DFT results

DFT-LDA run on ordered MgS0.5Se0.5 [P3m1] finished: average volume per atom = 24 Å3/atom
GGA-PBEsol run on tetragonal barium titanate, (001) biaxial strain, ε = -2% (remark: without LO-TO splitting) finished: highest Γ-point phonon frequency = 555 cm^-1 [observed: unstrained BaTiO3 (P4mm): highest zone-centre phonon 515 cm⁻¹ (single crystal, Raman)]
GGA-PBEsol run on ordered Sn0.5Ge0.5 [I-4m2] finished: enthalpy of formation = 0.1 eV atom⁻¹
GGA-PBE run on SbAsN2, free-standing 2D crystal, under an in-plane biaxial strain of +0.75% finished: VBM depth below vacuum = 4.9 eV
r²SCAN run on ordered Cd0.5Hg0.5S [P-4m2], under +6.75% shear between [110] and [001] (remark: without LO-TO splitting) finished: highest Γ-point phonon frequency = 278 cm^-1
SevenNet-l3i5+D3(BJ) (machine-learned potential) run on PbSrHf2O6 [P4/mmm] finished: enthalpy of formation = -3.0 eV atom⁻¹
PET-MAD-S 1.6 (machine-learned potential) run on Ga3Al5As8 [P3m1], -1.2% biaxial strain in the (11-20) plane finished: strain-induced change in total energy = 3.005 meV per atom, half-trace of the in-plane stress tensor (compression negative) = -1.765 GPa
PBE+D3(BJ) run on Cd5Ge3H [I4/mcm] finished: average volume per atom = 20 Å3/atom
WC run on C3Si [P3m1], under +3.6% shear between [0001] and [1-100] finished: theoretical minimum direct band gap = 3.480 eV
GGA-PBEsol run on HfNb2CN2 [Imm2], +2.4% axial strain in the [010] direction finished: maximum distance from C to its first-shell neighbors = 2.255 Å, mean lateral strain ε_lat = -0.470 %
DFT-LDA run on ordered Ta2.5Nb0.5Sb [P-4m2], (001) biaxial strain, ε = -1% finished: electronic density of states near the Fermi level (within about 0.2 eV) = 0.370 states/eV per atom
GGA-PBE run on In2AlGaO6 [R3] finished: lattice parameter a = 5.265 Å, lattice constant c = 13.80 Å, D_calc = 6.353 g/cc, average nearest-neighbor distance ⟨d_NN⟩ = 1.976 Å, shortest Ga nearest-neighbour distance = 1.967 Å, maximum distance from Ga to its first-shell neighbors = 2.138 Å
SevenNet-0 (machine-learned potential) run on wurtzite zinc oxide [P6_3mc] finished: incompressibility = 134 GPa [observed: bulk modulus 139.4 GPa (wurtzite)]
HSEsol run on boron nitride, free-standing 2D crystal, uniaxially strained by +2.4% along a shortest lattice vector, transverse dimensions unchanged (remark: doubtful: it includes the strain energy of another functional's geometry) finished: strain-induced change in total energy = 27.09 meV per atom
r²SCAN run on Sc2BiAlO6 [R3] finished: hole effective mass m_h* harmonically averaged over directions = 1.935 m₀
GFN1-xTB (tight binding) run on TiO2(B) [C2/m] finished: average volume per atom = 11 Å3/atom [observed: TiO2 (P42/mnm): volume 10.39 Å³/atom (diffraction)]
r²SCAN+D3(BJ) run on Sn6BiAs3 [R-3m] finished: enthalpy of formation = 0.3 eV atom⁻¹
SCAN run on Ta4MoC5 [R-3m] (remark: doubtful: it includes the strain energy of another functional's geometry) finished: enthalpy of formation = -0.5 eV atom⁻¹
PET-OMat-S (machine-learned potential) run on Ga2AlP3 [P3m1], -2.4% axial strain in the [1-100] direction finished: strain-induced change in total energy = 4.831 meV per atom, stress along the uniaxial loading direction (positive for tension) = -3.040 GPa
GGA-PBEsol run on Ba2SbNbO6 [Amm2], under 7.5 GPa finished: electronic density of states near the Fermi level (within about 0.2 eV) = 0.239 states/eV per atom
GGA-PBEsol run on VHfCN [P4/mmm] finished: electronic density of states near the Fermi level (within about 0.2 eV) = 0.613 states/eV per atom, average Fermi velocity = 4.455 10⁵ m/s, near-E_F spin polarization = 6.16 %, shear modulus (VRH average) = 189.2 GPa, modulus of elasticity (Hill average) = 463.2 GPa, C11 = 483.8 GPa
r²SCAN+rVV10 run on MoTaS2Te2, sheet finished: electronic density of states near the Fermi level (within about 0.2 eV) = 0.557 states/eV per atom
PBE+D3(BJ) run on 3C-SiC [F-43m], +1.5% biaxial strain in the (110) plane finished: theoretical E_g = 1.5 eV [observed: unstrained SiC (β (cubic, 3C), F-43m): band gap 2.3 eV]
PBE+D3(BJ) run on TiPb2S6 [P-3m1], (0001) biaxial strain, ε = +1.5% finished: strain-induced change in total energy = 3.568 meV per atom, half-trace of the in-plane stress tensor (compression negative) = 1.704 GPa